Computed values

| Formula | Symmetry | System | Method | Volume [Å³ per atom] | experiment |
|---|---|---|---|---|---|
| Ag | - | pressurized to 3 GPa | SCC-DFTB (tight binding) | 18.7 | Ag (Fm-3m) at ambient pressure: volume = 16.87 Å³/atom (diffraction) |
| Li5FBr4 | I4/mmm | - | PBE | 20.5 | - |
| TiO2-II | - | pressurized to 6 GPa | rigid-ion Morse (force field) | 10.1 | TiO2 (P42/mnm) at ambient pressure: volume = 10.40 Å³/atom (diffraction) |
| hexagonal MgS | P6_3mc, no. 186 | under biaxial strain of +2.4% in the (0001) plane | PET-OMAD-S+D3(BJ) (machine-learned potential) | 22.3 | unstrained MgS (Fm-3m): volume = 17.61 Å³/atom (diffraction) |
| rock-salt LaN | Fm-3m | - | RPBE | 19.1 | volume = 18.30 Å³/atom (diffraction) |
| orthorhombic HGaO2 | Pnnm, no. 58 | - | LDA | 7.6 | HGaO2 (Pnma): volume = 8.21 Å³/atom (303 K, diffraction) |
| spinel Cr2CdS4 | - | under biaxial strain of +0.5% in the (001) plane | PBE | 19.7 | unstrained Cr2CdS4 (Fd-3m): volume = 19.05 Å³/atom (diffraction) |
| tetragonal HfSi5N8 | I-4, no. 82 | - | GFN1-xTB (tight binding) | 11.0 | - |
| cubic vacancy-ordered double perovskite Rb2TeI6 | - | - | r²SCAN | 45.3 | - |
| tetragonal CoMgLi2 | P-42m, no. 111 | - | PBE | 15.4 | - |
| rhombohedral AlCu2Ir | R3m, no. 160 | - | PET-OMAD-S (machine-learned potential) | 12.6 | - |
| orthorhombic NiCoF4 | Cmmm, no. 65 | - | PBE | 11.7 | - |
| tetragonal GaInMn6C2 | P4/mmm, no. 123 | - | PBE | 11.7 | - |
| B1 AlN | - | - | PBE | 8.5 | AlN (P63mc): volume = 10.43 Å³/atom (diffraction) |
| monoclinic PbMg | C2/m, no. 12 | - | EAM (force field) | 25.9 | - |
| rhombohedral Cd4S3Se | R-3m, no. 166 | pressurized to 1.5 GPa | WC | 20.0 | - |